First-principles data

Task: estimate the PBE result for M'-YTaO₄ (space group P2/c).
Answer: mean electron effective mass 1.81 m_e

Q: What does GFN1-xTB (tight binding) give for beta-Cu2HgI4 (space group I-42m) (+2.4% biaxial strain in the (100) plane, other dimensions held)?
A: The hole mass (harmonic mean over directions) is 1.732 m_e, the energy relative to the unstrained cell is 4.672 meV/atom and the mean in-plane stress, positive in tension is 0.873 GPa.

Q: What does PBE give for ordered In₂S₁.₅Se₁.₅ (space group R32) (remark: doubtful)?
A: The elastic constant C44 is 13.57 GPa, the Poisson's ratio (Hill average) is 0.371, the longitudinal speed of sound in a polycrystal is 4.024 km/s, the transverse speed of sound in a polycrystal is 1.822 km/s and the elastic Debye temperature is 209.7 K.

Task: estimate the PET-OMAD-S (machine-learned potential) result for VNbMo₂ (space group P2/m).
Answer: formation energy -0.06 eV/atom

Task: estimate the GFN1-xTB (tight binding) result for GaP (space group R3̄m).
Answer: energy relative to the wurtzite structure 143.4 meV/atom

Task: estimate the PBE result for MoGa₄ (space group Immm).
Answer: lattice constant a 3.948 Å, lattice constant b 6.001 Å, lattice constant c 7.501 Å, density 7.004 g/cm³ and mean distance to the nearest neighbour 2.486 Å

Task: estimate the r2SCAN result for K2Ti3VO9 (space group C2/m).
Answer: largest spin moment on one atom 1.000 μB

When As (R-3m) is measured, the volume is 21.33 Å³/atom (78 K, diffraction).
Q: What does PBE give for As (space group Pm-3m)?
A: The volume is 20.5 Å³/atom.